Simulation summary

## Tl3AuTeO5 (P-1)
r²SCAN results
volume: 17.8 Å³ per atom

## monoclinic FeSiO4H2 (#6)
r2SCAN+U results
bulk modulus: 155 GPa

## Zn2Al2TaN5 (Cmc21)
r²SCAN results
density: 6.20 g/cm³
energy above competing phases: 29 meV/atom
cohesive energy: 5.24 eV/atom

## trigonal VCrCsCl6 (#156)
r2SCAN+U results
formation energy: -1.70 eV per atom

## BaCaGe (Pnma)
r²SCAN results
density: 4.15 g/cm³
energy above competing phases: -36 meV/atom
cohesive energy: 3.38 eV/atom

## tetragonal Ba5Ge2Bi (#140)
r²SCAN results
density: 5.38 g/cm³
cohesive energy: 3.36 eV/atom
states at Fermi level: 0.029 per eV per atom

## triclinic NaRbP2O6 (#1)
HSE results
calculated band gap: 7.17 eV

## monoclinic MoZn2PN5 (#9)
r²SCAN results
formation energy: -0.37 eV per atom

## LiSiBO4 (I-4)
DD-r2SCANH results
calculated band gap: 11.02 eV

## orthorhombic CuGd2KS4 (#63)
r2SCAN+rVV10 results
magnetic moment: 0.00 μB per atom

## cubic WKO3 (#221)
GGA-PBE results
volume: 12.4 Å³ per atom

## tetragonal Sr2CsBr5 (#140)
HSEsol results
calculated band gap: 5.66 eV

## trigonal CsFeS2O8 (#147)
r2SCAN+U results
bulk modulus: 29 GPa

## rocksalt neodymium monophosphide
r2SCAN+rVV10 results
volume: 25.6 Å³ per atom
experimental value: volume 25.18 Å³/atom (diffraction)

## tetragonal PdRb2H2 (#139)
r²SCAN results
density: 3.92 g/cm³
energy above competing phases: -21 meV/atom
cohesive energy: 2.34 eV/atom

## rhombohedral La2TeF4 (#166)
r2SCAN+U results
bulk modulus: 91 GPa

## rhombohedral CaTlI3 (#161)
DD-r2SCANH with spin-orbit coupling results
excess of the least direct gap over the band gap by DD-r2SCANH: 0.08 eV

## orthorhombic HfSr2Se4 (#55)
r2SCAN+rVV10 results
formation energy: -1.99 eV per atom

## orthorhombic NaAuC2O6 (#67)
r²SCAN results
magnetic moment: 0.00 μB per atom

## monoclinic FeCaF5 (#15), compare: mixture
RPBE results
volume in RPBE: 15.75 Å³ per atom
formation energy in RPBE: -2.866 eV per atom
largest moment on an atom in RPBE: 3.88 μB
experimental value: FeCaF5 (P21/c): volume 14.11 Å³/atom (diffraction)

## ScMn3B2 (P6/mmm)
r²SCAN results
shear modulus: 107 GPa
Young's modulus: 260 GPa

## LaCoO3 (Pm)
HSE results
volume: 13.8 Å³ per atom
experimental value: LaCoO3 (Pm-3m): volume 11.15 Å³/atom (diffraction)

## tetragonal FeCr2O4 (ferrous chromite) (#141)
r2SCAN+U results
formation energy: -2.17 eV per atom
experimental value: FeCr2O4 (chromite, Fd-3m): formation enthalpy -1444.7 kJ/mol (298 K)

## cubic OsTaSb (#216)
r²SCAN results
shear modulus: 83.8 GPa
Young's modulus: 221 GPa

## KBaBr3 (R-3)
G0W0 from r2SCAN results
least direct gap by G0W0 from r2SCAN: 7.34 eV
excess of the least direct gap over the band gap by G0W0 from r2SCAN: 0.00 eV

## GdCu2O4Cl (P4/mmm)
r²SCAN results
formation energy: -1.43 eV per atom

## orthorhombic Ba2B6O11 (#34)
r²SCAN results
magnetic moment: 0.00 μB per atom

## tetragonal CuPb4O5 (#89)
r²SCAN results
volume: 20.4 Å³ per atom

## orthorhombic Sb2Te3 (diantimony tritelluride) (#62)
r2SCAN+D4 results
volume: 32.5 Å³ per atom
experimental value: Sb2Te3 (R-3m): volume 31.24 Å³/atom (diffraction)

## Ag3AsS3 (R3c)
HSE results
calculated band gap: 1.77 eV
experimental value: band gap 2.0 eV (approximate)

## monoclinic VCrCl4 (#15)
r2SCAN+U+rVV10 results
largest atomic moment: 3.41 μB
magnetisation: 0.00 T
lead of parallel spins over the best other order: -64 meV per magnetic atom

## monoclinic InSe (indium(II) selenide) (#14)
vdW-DF3-opt2 results
magnetic moment: 0.00 μB per atom